Computed values

| compound | system | experiment | method | volume [Å3/atom] |
|---|---|---|---|---|
| C40 vanadium disilicide | uniaxial [0001] strain of -1% | unstrained VSi2 (P6422): volume 12.82 Å³/atom (diffraction) | PET-OMat-S (machine-learned potential) | 12.7 |